DFT results

Within linear response in r²SCAN, ZrInH (P-6m2) is found to have a λ of 0.32.

Within r²SCAN+rVV10, CaGaSnH (P3m1) is found to have an effective mass of electrons of 0.30 mₑ.

tetragonal Zr₂Nb₃ (I4/mmm) (wavelength: 633, thickness: 10) was studied in PBE, where its smallest eigenvalue of the plasma frequency tensor equals 5.18 eV, its R at 633 nm equals 54 %, its Q_LSP (−ε′/ε″) at 633 nm equals 0.31, its L* equals 77, its a* equals 2 and its b* equals -1.

monoclinic BSeBr (Cc) was studied in HSE06, where its calculated band-gap energy equals 2.84 eV.

Within DD-r²SCANH with spin-orbit coupling, rhombohedral LaGaO3 (R-3c) is found to have a calculated band-gap energy of 6.42 eV. As measured, LaGaO3 (orthorhombic perovskite, Pnma) has a band gap of 4.4 eV.

Within r²SCAN, rhombohedral KYS₂ (R3̄m) is found to have a volume per atom of 25.9 Å^3/atom. In the lab, it shows a volume of 25.54 Å³/atom (293 K, diffraction).

Cu2ZnSiTe4 (Pmm2) was studied in r²SCAN+rVV10, where its formation enthalpy equals -0.17 eV/atom.

Within r²SCAN+rVV10, orthorhombic Pd₂AuTl₃ (Cmmm) is found to have a theoretical density of 12.84 g cm⁻³, an E_compound − E_competing phases of 40 meV atom⁻¹, a cohesive energy E_c of 3.43 eV/atom and a density of states at the Fermi energy of 0.48 per eV per atom.